Calculated properties

* DyPtAu [P-62m], (10-10) surface: r2SCAN surface energy σ 1.35 J m-2
* HfS$_2$ [R$\bar{3}$m, rhombohedral]: r2SCAN+rVV10 enthalpy of formation -1.80 eV/atom
* Zn$_4$YGe$_2$ [P4/nbm, tetragonal]: r2SCAN theoretical bandgap energy 0.00 eV
* SnPbBa [P$\bar{3}$m1, trigonal]: r2SCAN+rVV10 enthalpy of formation -0.67 eV/atom
* AsS [C2/m, monoclinic]: r2SCAN+rVV10 volume 24.3 A^3/atom [experiment: AsS (P21/c): volume 24.90 Å³/atom (293 K, diffraction)]
* Au$_2$NiAs$_2$ [P2$_1$/c, monoclinic]: r2SCAN+rVV10 enthalpy of formation -0.09 eV/atom
* B$_6$Sb [R$\bar{3}$m, rhombohedral]: r2SCAN magnetic moment per atom 0.00 μ_B/atom
* La4NiZr2N7 [Immm]: r2SCAN volume 16.6 A^3/atom